DFT results

Calculations on a neutral yttrium vacancy (V_Y) (site 1 of 2) in BrH2I3Y2 (P3m1) (32 atoms per supercell) with DFT-LDA (remark: doubtful) yield a net spin moment of the cell of 1.097 μB.
With DD-r2SCANH, we obtain for Al3B2Ga3P8 (R3m) a computed widest gap near the Fermi level of 1.587 eV and a computed gap between filled and empty levels of 1.587 eV.
Calculations on a substitutional sulfur impurity at the ruthenium site (S_Ru) in FeSi-type ruthenium monosilicide (P2_13) (1 in every 16 substituted) with HSE yield a computed widest gap near the Fermi level of 0.550 eV and a computed gap between filled and empty levels of 0.000 eV. As measured, undoped RuSi (P213) has a band gap of 0.26 eV (electrical transport).
With WC, we obtain for the (0001) surface of D024 ZrPd3 (P63/mmc) (11.5 Å film) a density of states within about 0.2 eV of the Fermi level of 0.211 states/eV per atom.
Calculations on Sb substituting for P (next to 3 Al and 1 In) in InAl3P3As (Amm2) (1 in 12) with HSE yield a computed widest gap near the Fermi level of 1.628 eV and a computed gap between filled and empty levels of 1.628 eV.
With DFT-LDA, we obtain for Sc2Te3 (Fddd) (remark: doubtful: it includes the strain energy of another functional's geometry) an energy of formation of -1.22 eV per atom.
With r²SCAN, we obtain for Ni13V2 (100) (P-1) (8.5 Å thick film) a density of states within about 0.2 eV of the Fermi level of 1.300 states/eV per atom.
Calculations on a substitutional silicon impurity at the gallium site (Si_Ga) (site 1 of 3) in Al2Ga3In3P8 (Pm) (1 in every 6 substituted) with HSE (remark: doubtful) yield a net spin moment of the cell of 0.000 μB and a largest spin moment on one atom of 0.000 μB.
Calculations on a substitutional selenium impurity at the astatine site (Se_At) (2-fold site) in a sheet of At3La (1 in every 24 substituted) with DFT-LDA (remark: doubtful: it includes the strain energy of another functional's geometry) yield a substitution energy of 1.31 eV.
Calculations on Cs2I3K (P-3m1) with r2SCAN+SOC yield a mean electron mass of 0.36 electron masses.
Calculations on a substitutional gallium impurity at the silicon site (Ga_Si) in CGeSi (I-4m2) (1 in every 10 substituted) with r²SCAN yield a density of states within about 0.4 eV of the Fermi level of 0.102 states/eV per atom.
Calculations on a neutral sulfur antisite on the tin site (S_Sn) in CdS2Sn (P4/mmm) (32-atom supercell, referenced to the pure elements) with BEEF-vdW (remark: doubtful: it includes the strain energy of another functional's geometry) yield a defect formation energy of 2.07 eV.
With r²SCAN, we obtain for strontium trisulfide (P-42_1m) a volume of 22.6 Å³ per atom.
Calculations on In substituting for Sn in Ca5Sn2Sb (Fmmm) (1 in 8) with r²SCAN yield a lattice constant a of 11.58 Å, a lattice constant b of 11.58 Å, a lattice constant c of 14.97 Å, a mean distance from the doped site to its 9 nearest neighbours of 3.192 Å and a change in volume per atom of 0.332 %.
With r²SCAN, we obtain for the (110) surface of Ta8Ru (I4/mmm) (13.8 Å film) a work function of 4.88 eV.
Calculations on neutral hydrogen at an interstitial site (H_i) in Ge2SSe7Sn2 (Pm) (24 atoms per supercell) with r2SCAN+D3(BJ) yield a largest shift of a host atom of 0.538 Å.
Calculations on O substituting for Br in vacancy-ordered double perovskite Cs2TeBr6 (Fm-3m) (1 in 24) with HSE yield a computed widest gap near the Fermi level of 2.277 eV and a computed gap between filled and empty levels of 0.000 eV. Measurements on undoped Cs2TeBr6 (Fm-3m) find an optical gap of 2.68 eV (powder, UV-visible absorption).
Calculations on a neutral titanium antisite on the scandium site (Ti_Sc) in N8Sc3Ti5 (R-3m) (32-atom supercell, referenced to the pure elements) with GGA-PBEsol yield a defect formation energy of 0.43 eV.
Calculations on a neutral yttrium vacancy (V_Y) in Cu3Ga2Y (Cmmm) (36 atoms per supercell) with HISS yield a density of states within about 0.4 eV of the Fermi level of 0.303 states/eV per atom.
With r²SCAN, we obtain for Hf substituting for Ta in VTaO4 (I41md) (1 in 6) a net spin moment of the cell of 11 μB and a largest spin moment on one atom of 1.631 μB.
With GGA-PBEsol, we obtain for Co8Rh (100) (I4/mmm) (7.5 Å thick film) a density of states within about 0.2 eV of the Fermi level of 1.161 states/eV per atom, a spin polarisation near the Fermi level of -60.67 % and a largest spin moment on one atom of 1.915 μB.
Calculations on a neutral gallium vacancy (V_Ga) (site 3 of 5) in As2Ga5InP4 (Cm) (36-atom supercell, referenced to the pure elements) with AM05 (remark: doubtful: it includes the strain energy of another functional's geometry) yield a defect formation energy of 3.63 eV.
With r2SCAN+rVV10, we obtain for a neutral oxygen self-interstitial (O_i) in CrFLi2O2 (P-3m1) (24-atom supercell, referenced to the pure elements) (remark: not the ground state) a defect formation energy of 2.59 eV.
Calculations on the (110) surface of FeCo2Ni2 (I4mm) (7.0 Å film) with GGA-PBEsol yield a density of states within about 0.2 eV of the Fermi level of 1.187 states/eV per atom, a spin polarisation near the Fermi level of -70.65 % and a largest spin moment on one atom of 2.936 μB.
With MGGAC, we obtain for Sb substituting for Si in BaZn2Si2O7 (Cmcm) (1 in 4) a net spin moment of the cell of 1 μB and a largest spin moment on one atom of 0.203 μB.
Calculations on a substitutional germanium impurity at the selenium site (Ge_Se) in B4 magnesium selenide (1 in every 24 substituted) with r²SCAN yield a substitution energy of 5.24 eV.
Calculations on Ta2AgAl3 (P63/mmc) with SOGGA (remark: doubtful: it includes the strain energy of another functional's geometry) yield an energy of formation of -0.24 eV per atom.
Calculations on Al2B6Mg (10-10) (P6/mmm) (9.1 Å thick film) with HSE (remark: doubtful) yield a work function of 5.19 eV.
Calculations on a substitutional silicon impurity at the arsenic site (Si_As) in AsCd2Ge2P3 (C2) (1 in every 4 substituted) with rev-vdW-DF2 (remark: doubtful: the moment doesn't fit the electron count, so bands are partly filled on this k-mesh) yield a computed widest gap near the Fermi level of 0.350 eV and a computed gap between filled and empty levels of 0.000 eV.
Calculations on Al3Nb2Ni (10-10) (P6_3/mmc) (4.4 Å thick film) with SOGGA yield a work function of 4.09 eV.
Calculations on the (10-10) surface of TiCu2 (P6/mmm) (10.9 Å film) with HSE yield a density of states within about 0.2 eV of the Fermi level of 0.588 states/eV per atom.
Calculations on a neutral zinc vacancy (V_Zn) in Cd3Se3TeZn (Pmm2) (32 atoms per supercell) with r²SCAN yield a mean outward shift of the defect site's first shell of neighbours of -0.084 Å and a largest shift of a host atom of 0.202 Å.